DFT results

- B20 AlPt, (001) face, 9.8 Å film: r2SCAN+rVV10 (remark: doubtful: it includes the strain energy of another functional's geometry) surface energy 1.8 J/m²
- Fe2P-type GePt2: rSCAN density of states within about 0.4 eV of the Fermi level 0.211 states/eV per atom
- trigonal SSn3Te2 (P-3m1, no. 164): PBEsol (remark: doubtful) elastic constant C44 49.85 GPa, Poisson's ratio (Hill average) 0.252, longitudinal speed of sound in a polycrystal 3.811 km/s, transverse speed of sound in a polycrystal 2.195 km/s, elastic Debye temperature 237.9 K
- NiCuAl (P3m1), (11-20) surface, 5.4 Å film: PBE density of states within about 0.2 eV of the Fermi level 0.616 states/eV per atom
- orthorhombic Ag2Br3Li (Cmmm, no. 65), (100) face, 8.4 Å film: PBE (remark: doubtful: it includes the strain energy of another functional's geometry) surface energy 0.1 J/m²
- MgCd3ZnTe5 (R3m): PBEsol+D3(BJ) calculated smallest direct gap 0.995 eV
- monoclinic Ir2NiPtSi4 (Pm, no. 6), Al_Si (site 2 of 4), 1 in 16: PBE+rVV10L density of states within about 0.4 eV of the Fermi level 0.260 states/eV per atom
- trigonal C4Si3Ti (P3m1, no. 156): HSE06 calculated band gap 1.8 eV
- SnMgO2 (P21/m), neutral Sn interstitial, 32-atom cell: PBE+D3(BJ) calculated widest gap near the Fermi level 0.550 eV, calculated gap between filled and empty levels 0.216 eV
- hexagonal CuS2Ta (P63mc, no. 186): revPBE density of states within about 0.4 eV of the Fermi level 0.041 states/eV per atom
- tetragonal GeO8Zr3 (I-42m, no. 121), Y_Zr (8-fold site), 1 in 6: PBEsol substitution energy 2.1 eV
- cubic Cd3GaPt2 (Pn-3m, no. 224): PBEsol formation energy -0.2 eV per atom
- Ag (metallic silver), (111)-oriented film, about 7 Å thick, with Co for the outermost Ag: PBE net magnetic moment 1.2 μB per atom
- Nb2CAs MAX phase (P63/mmc), neutral As-on-C antisite, 32-atom cell, from the pure elements: vdW-DF-C09 (remark: doubtful: it includes the strain energy of another functional's geometry) formation energy 2.2 eV
- alpha′-Ag3In (Pm-3m), (111) surface, 4.9 Å film: r2SCAN+SOC (remark: doubtful: it includes the strain energy of another functional's geometry) surface energy 0.7 J/m²
- hexagonal SiC (carborundum) (P63/mmc, no. 194), (11-20) face, 8.6 Å film: PBEsol mean distance to the nearest neighbour 1.924 Å, distance between the film's outermost nuclei 7.119 Å, shortest distance between two atoms 1.862 Å
- hexagonal Al4P2S3 (P-6m2, no. 187): PBE elastic constant C33 124.7 GPa, elastic constant C44 7.84 GPa
- monoclinic Bi2Sb2Se3Te3 (Pm, no. 6): PET-MAD-S 1.6+D3(BJ) (machine-learned potential) formation energy -0.3 eV per atom
- SSeSn, As_Se in a sheet, 14.3% As: PW91 (remark: doubtful) work function 6.0 eV
- cubic CoNi3Si8 (Pm-3m, no. 221), Fe_Ni, 1 in 12: PBEsol lattice constant a 5.350 Å, mean distance from the doped site to its 8 nearest neighbours 2.292 Å, change in volume per atom -0.347 %
- trigonal Co3Ge2SiTi3 (P3, no. 143), C_i^0, 27-atom cell, from the pure elements: PBEsol formation energy 0.8 eV
- NiAs, (10-10) film, about 9 Å thick, with Sb for the outermost As: PBEsol work function 4.5 eV
- hexagonal HfO9PbSi3 (P-6c2, no. 188): SevenNet-0 (machine-learned potential) volume 14 Å³ per atom
- monoclinic GaIn3P4 (Cm, no. 8): r2SCAN calculated band gap 1.1 eV [experiment: In0.75Ga0.25P (P63mc): band gap = 1.6 eV (nanostructure, 10 K, photoluminescence assigned to band-to-band emission)]